| crystal | space group | case | theory | remark | net magnetic moment [μB per atom] | experimental value |
|---|---|---|---|---|---|---|
| PbMnCl2I2 | - | sheet | PBEsol+U | - | 0.83 | - |
| hexagonal EuCoPdAl9 | P-6m2, hexagonal | - | PBEsol | - | 0.60 | - |
| Cu2Co3Ni3 | R-3m | - | PBEsol | - | 0.84 | - |
| Th2Zn17-type Th2Co17 | - | - | r2SCAN | - | 1.35 | saturation moment per atom 1.27 μB (Th2Zn17 type, 0 K) |
| trigonal CdMnTe2 | P-3m1, trigonal | - | HSEsol | - | 1.25 | - |
| monoclinic NaAgCuF4 | Pc, monoclinic | +6.75% [010]/[001] shear strain | MS2 | - | 0.14 | - |
| cubic perovskite BaRuO3 | Pm-3m, cubic | keeping the BaFeO3 lattice | RPBE | doubtful | 0.35 | unstrained BaRuO3 (3C cubic perovskite, Pm-3m): saturation moment per atom 0.16 μB |
| hcp Co | P63/mmc | - | r2SCAN | - | 1.76 | saturation moment per atom 1.72 μB (extrapolated to 0 K) |
| Ba2MnCdO4 | P4/mmm | -1.2% biaxial strain in the (001) plane | PBEsol | - | 0.00 | - |
| tetragonal EuCo2Si2 | I4/mmm, tetragonal | under biaxial strain of -3% in the (001) plane | PBE | - | 1.37 | - |
| rhombohedral CoPt2Ni | R-3m, rhombohedral | - | SCAN | - | 0.81 | - |
| CoNi2Cu | P3m1 | - | PBEsol | - | 0.66 | - |
| TiVS4 | P-3m1 | - | LDA | - | 0.00 | - |
| CoAgAl2 | P4/mmm | spins ferromagnetic | PBE | - | 0.13 | - |
| cubic Na2LiCrF6 | Fm-3m, cubic | - | r2SCAN | - | 0.30 | - |
| CrN | I4/mmm | -1.2% biaxial strain in the (001) plane | PW91 | - | 0.00 | - |